Compound	Symmetry	Case	Theory	Remark	Result	experiment
Al2 Li1 Pt1	Fm-3m	-	r2SCAN meta-GGA	-	calculated band-gap energy 0.00 eV	-
Bi1 Hf2 K1 O6	P4/mmm	-	GGA-PBEsol	-	average volume per atom 13.6 Å³ per atom	-
face-centered cubic Pd	-	-	GGA-PBEsol	-	C44 74.83 GPa; νH 0.384; aggregate compressional wave velocity VP 4.749 km s⁻¹; speed of sound (shear waves, polycrystal) 2.058 km s⁻¹; Debye characteristic temperature from elastic data 283.7 K	C44 = 71.73 GPa (fcc, single crystal, 300 K, adiabatic), Poisson's ratio = 0.39 (polycrystal, 295 K), longitudinal speed of sound = 4540 m/s, or 4.54 km/s (fcc, 293 K), transverse speed of sound = 1.958 km/s (298 K, quasi-isotropic), Debye temperature = 271 K (compiled low-temperature limit)
GaAl3O6	R3	-	GW (G0W0@PBE)	-	calculated lowest direct band-gap energy E_dir 7.864 eV	GaAl3O6 (alloy, R-3c): band gap = 7.88 eV (film, XPS energy-loss onset)
ordered Sn0.2Si0.8C	P3m1	-	GGA-PBE	doubtful: it includes the strain energy of another functional's geometry	formation enthalpy 0.06 eV atom⁻¹	-
Mg2ZrO4	Imma	+1% uniaxial strain along [010]	GGA-PBEsol	-	a-axis lattice constant 6.044 Å; unit-cell parameter b 6.369 Å; lattice parameter c 8.604 Å; ρ 4.087 g/cm³; average nearest-neighbor distance 2.039 Å; minimum distance from O to its nearest neighbors 2.016 Å	-
Mn4 Sc1 Ta1	P-6m2	-	GGA-PBE	doubtful: it includes the strain energy of another functional's geometry	formation enthalpy -0.19 eV atom⁻¹	-
Al1 Cu1	R-3m	uniaxial strain ε = +1% along [0001]	GGA-PBE	-	density of states within about 0.2 eV of the Fermi energy 0.327 states/eV per atom; mean Fermi speed 9.394 10⁵ m/s; E_strained − E_unstrained 0.823 meV/atom; uniaxial stress (tension positive) 2.103 GPa	-
Pb1 Pt5 Sb1	P4/mmm	-	PET-MAD-S 1.6 (machine-learned potential)	-	C44 21.90 GPa; νH 0.401; aggregate compressional wave velocity VP 3.387 km s⁻¹; speed of sound (shear waves, polycrystal) 1.376 km s⁻¹; Debye characteristic temperature from elastic data 175.8 K	-
Td-TaIrTe4	-	-2% isotropic strain within the (001) plane	r²SCAN+D3(BJ)	-	average volume per atom 26.0 Å³ per atom	-
C7 Ge1 Si4	P-6	[11-20], [1-100] shear strain component = +1.5%	HSE06@PBE	-	calculated band-gap energy 0.78 eV	-
CsCl-type RuAl	-	-	PW91	without LO-TO splitting	top zone-centre optical mode 305 cm^-1	-